Formula & Symmetry & Functional & Average volume per atom [Å3/atom] & lab value \\
\hline
L21 Ni2CuSn & - & DFT-PBE & 13 & volume = 13.05 Å³/atom (diffraction) \\
lead tin sulfide PbSnS2 & Pmc21, No. 26 & vdW-DF-cx & 25 & - \\